Calculated properties

formula  space group  case  functional  remark  E_f [eV atom⁻¹]  observed
ordered W0.5Mo0.5S0.5Se1.5  Pmc21, orthorhombic  -  rVV10  -  -0.63  -
Cu2GeS3  Cmc21  -  r2SCAN+rVV10  -  -0.46  Cu2GeS3 (Cc): formation enthalpy -214 kJ/mol (by electromotive force measurements)
ordered Zn0.25Cd0.75Te  P-43m, cubic  -  r2SCAN  -  -0.56  -
PdMg11Ca  C2/m, monoclinic  -  HSE06  -  -0.16  -
CrW2  Cmcm, orthorhombic  -  r2SCAN  -  0.15  -
In2AlSb3  Imm2, orthorhombic  -  r2SCAN  doubtful: it includes the strain energy of another functional's geometry  0.01  -
PdTa2  P4/nmm, tetragonal  -  rVV10  -  -0.24  -
Ta2Se  P4/nmm  sheet, 1 layer  r2SCAN+D3(BJ)+SOC  doubtful: it includes the strain energy of another functional's geometry  -0.45  -
Rh5LuLaB4  Fmm2, orthorhombic  -  MS-PBEl  doubtful: it includes the strain energy of another functional's geometry  -0.70  -
SnSr2O4  P42/ncm, tetragonal  -  HSE06  doubtful: it includes the strain energy of another functional's geometry  -2.44  -
Cs2PtIClBr2  Pm  -  WC  doubtful: it includes the strain energy of another functional's geometry  -1.27  -
NiPt2Fe3  P4/mmm, tetragonal  -  vdW-DF-cx  doubtful: it includes the strain energy of another functional's geometry  -0.13  -
Y2NO  R-3m, rhombohedral  -  r2SCAN  -  -2.61  -
MgAs4  P21/c, monoclinic  -  r2SCAN+rVV10  doubtful: it includes the strain energy of another functional's geometry  -0.30  MgAs4 (P41212): formation enthalpy -126 kJ/mol (298 K)
ordered Ba0.5Sr0.5ZrO3  Imm2, orthorhombic  -  MACE-MPA-0 (machine-learned potential)  -  -3.38  -
AgKF3  Pnma, orthorhombic  -  LDA  doubtful: it includes the strain energy of another functional's geometry  -1.99  -
ordered In0.5Al0.5Bi  I-42d, tetragonal  -  PBEsol  -  0.08  -
CdAlAg10  C2/m, monoclinic  -  PBEsol  -  -0.05  -
CuFe2Zr2  C2/c, monoclinic  -  OFR2  doubtful: it includes the strain energy of another functional's geometry  -0.05  -
PbKP  P63mc, hexagonal  -  LDA  doubtful: it includes the strain energy of another functional's geometry  -0.30  -
Bi3SbAsSe2  P-1, triclinic  -  LDA  doubtful: it includes the strain energy of another functional's geometry  -0.11  -
Al6PAs5  Cm, monoclinic  -  PET-OMAD-S (machine-learned potential)  -  -0.45  -
AgHS  Aem2, orthorhombic  -  LDA  doubtful: it includes the strain energy of another functional's geometry  -0.15  -
Ni5Si  P-62m, hexagonal  -  LDA  doubtful: it includes the strain energy of another functional's geometry  -0.30  -